CaV<sub>2</sub>O<sub>4</sub> (calcium vanadium oxide) (space group I4<sub>1</sub>/a)
functional: DFT (r2SCAN)
calculated E<sub>g</sub> (direct): 0.70 eV
experimental value: CaV2O4 (Pnma): optical gap = 0.07 eV (onset of optical conductivity, optical conductivity from reflectivity)

Ni(NH<sub>3</sub>)<sub>2</sub>I<sub>2</sub> (space group Imm2)
functional: HSE06+D3
calculated E<sub>g</sub> (direct): 3.09 eV
density: 3.38 g/cm^3

Cs<sub>3</sub>Cu<sub>3</sub>Sb<sub>2</sub> (cesium copper antimonide) (space group R-3m)
functional: hybrid DFT (HSE06)
calculated E<sub>g</sub> (direct): 1.94 eV
density: 4.81 g/cm^3
signed distance to the hull of all other phases (positive above): 5 meV/atom

Sc2Sn3I8Br4 (space group P-1)
functional: hybrid DFT (HSE06)
calculated E<sub>g</sub> (direct): 2.58 eV

CdCl2-type NiCl<sub>2</sub>
functional: r2SCAN+U
calculated E<sub>g</sub> (direct): 3.33 eV
experimental value: band gap = 4.7 eV (single crystal, 100 K, photoconductivity)

Zn<sub>2</sub>SnGeN<sub>4</sub> (space group P-42m)
functional: hybrid DFT (HSE06)
calculated E<sub>g</sub> (direct): 1.82 eV

Be<sub>3</sub>As<sub>2</sub> (beryllium arsenide) (space group P6<sub>3</sub>/mmc)
functional: r2SCAN+rVV10
calculated E<sub>g</sub> (direct): 2.39 eV

Ba<sub>2</sub>AsCl (space group R-3m)
functional: HSEsol
calculated E<sub>g</sub> (direct): 1.68 eV
density: 4.50 g/cm^3
signed distance to the hull of all other phases (positive above): -19 meV/atom